Simulation summary

We ran HSE06 hybrid DFT on F replacing O (site 1 of 4) in O6 Pb1 Sc2 Zr1 in Pmn2$_1$ (1 in 24) and found that its computed maximum gap around the Fermi energy is 2.866 eV, its computed energy gap between occupied and unoccupied states is 1.360 eV, its net magnetic moment of the simulation cell (spin only) is 1 μB and its largest local spin magnetic moment μ$_{spin}$ is 0.216 μB.
When Fe2 Os1 Ru1 Sn2 Zr2 in P-42m is calculated with AM05, the D(E) averaged from about 0.4 eV below to about 0.4 eV above E$_F$ is 0.385 states/eV per atom.
When a Co2 La6 Ni1(11-20) slab in P-31m (10.3 Å film) is calculated with AM05, the D(E) averaged from about 0.2 eV below to about 0.2 eV above E$_F$ is 1.028 states/eV per atom.
We ran GAM on O replacing N (6-fold site) in Ca3 N3 Nb1 in Cmcm (1 in 12) (remark: doubtful) and found that its net magnetic moment of the simulation cell (spin only) is 0.015 μB and its largest local spin magnetic moment μ$_{spin}$ is 0.005 μB.
When a two-dimensional crystal of zinc tin trioxide in R3m (2 layers) is calculated with r2SCAN+D3(BJ), the cleavage energy E$_{cl}$ is 0.61 J m-2.
Experiment gives undoped AgCrP2S6 (P2/c) an optical gap of 1.32 eV (300 K, absorption onset from transmission and reflection). We ran r2SCAN+rVV10 on Hg substituting for Ag in AgCrP2S6 in P2/c (1 in 4) (remark: not the ground state) and found that its computed maximum gap around the Fermi energy is 1.115 eV and its computed energy gap between occupied and unoccupied states is 0.000 eV.
When As substituting for S (site 2 of 2) in ZnIn2S2Se2 in P1 (1 in 10) is calculated with SevenNet-0 (machine-learned potential), the substitution energy E$_{sub}$ is 1.18 eV.
When a neutral Rh vacancy in a sheet of Br1 Po1 Rh1 (36-atom cell) is calculated with r2SCAN meta-GGA, the net magnetic moment of the simulation cell (spin only) is 1 μB and the largest local spin magnetic moment μ$_{spin}$ is 0.360 μB.
We ran mBEEF on a (11-20) surface slab of Ga1 N1 Ti6 (about 12 Å thick (on the ordered crystal's own axes)) and found that its workfunction is 3.74 eV.
When a (110) surface slab of Nb1 Pd2 Zr3 (about 10 Å thick ({110} on the underlying cubic axes), with Ni for the outermost Pd) is calculated with r2SCAN meta-GGA, the D(E) averaged from about 0.2 eV below to about 0.2 eV above E$_F$ is 1.157 states/eV per atom.
When N replacing O (6-fold site) in tetragonal strontium titanium trioxide (1 in 24) is calculated with DFT (PBEsol), the substitution energy E$_{sub}$ is 5.31 eV.
We ran r2SCAN+SOC on neutral interstitial B in Au9 Mg2 Zn1 in P4/mmm (24-atom cell, from the pure elements) and found that its ΔE$_f$ is 1.92 eV.